Relaxed structures from a DFT study of InN (P63mc) with Ge on 2.78% of the In sites (8.9×10²⁰ cm⁻³); periodic array of neutral dopants, at the undoped r2SCAN lattice

They can include metastable forms, forms that only their symmetry keeps from distorting, and reference structures, such as a clean host or a free molecule. Many lattices were held, and may come from another functional.

A doped cell (1 Ge, 35 In and 36 N atoms), relaxed in r2SCAN on the undoped crystal's lattice:
72
Lattice="5.3212 -9.2165 0 -5.3212 -9.2165 0 0 0 -11.4437" pbc="T T T"
N 0.001 -16.385 -9.313
N -1.754 -13.323 -9.263
N 1.755 -13.323 -9.263
N -3.546 -10.22 -9.263
N 0.001 -10.241 -9.279
N 3.547 -10.22 -9.264
N -1.791 -7.181 -9.264
N 1.792 -7.181 -9.263
N 0.001 -4.097 -9.283
In 0 -14.372 -8.568
In -1.771 -11.264 -8.593
In 1.772 -11.264 -8.592
In -3.577 -8.176 -8.568
In 0.001 -8.196 -8.593
In 3.579 -8.176 -8.569
In -1.773 -5.121 -8.6
In 1.774 -5.121 -8.6
In 0.001 -2.049 -8.6
N -1.779 -11.268 -6.413
N 1.78 -11.268 -6.413
N 0.001 -8.186 -6.413
N -1.772 -5.121 -6.43
N 1.774 -5.12 -6.43
N 0.001 -2.05 -6.43
N 0.001 -14.562 -6.341
N -3.742 -8.08 -6.341
N 3.744 -8.08 -6.342
Ge 0.001 -16.385 -5.719
In -1.776 -13.34 -5.726
In 1.779 -13.339 -5.726
In -3.572 -10.231 -5.726
In 0 -10.241 -5.716
In 3.574 -10.231 -5.726
In -1.795 -7.153 -5.726
In 1.797 -7.152 -5.726
In 0.001 -4.097 -5.726
N 0.001 -16.386 -3.801
N -1.775 -13.315 -3.567
N 1.777 -13.315 -3.567
N -3.549 -10.243 -3.567
N 3.551 -10.243 -3.567
N -1.773 -7.167 -3.567
N 1.775 -7.166 -3.567
N 0.001 -4.097 -3.555
N 0 -10.241 -3.55
In 0.001 -14.343 -2.918
In -1.774 -11.266 -2.862
In 1.775 -11.266 -2.862
In -3.552 -8.191 -2.918
In 0.001 -8.192 -2.863
In 3.554 -8.19 -2.918
In -1.772 -5.12 -2.856
In 1.773 -5.12 -2.857
In 0.001 -2.051 -2.856
N 0 -14.349 -0.748
N -1.778 -11.267 -0.69
N 1.779 -11.268 -0.69
N -3.558 -8.187 -0.748
N 0.001 -8.188 -0.69
N 3.559 -8.187 -0.749
N -1.778 -5.124 -0.687
N 1.779 -5.124 -0.687
N 0 -2.043 -0.687
In 0 -16.386 -0.029
In -1.762 -13.32 -0.007
In 1.763 -13.32 -0.006
In -3.547 -10.228 -0.006
In 0.001 -10.241 -0.007
In 3.548 -10.227 -0.007
In -1.785 -7.176 -0.007
In 1.786 -7.176 -0.007
In 0.001 -4.097 -0.009
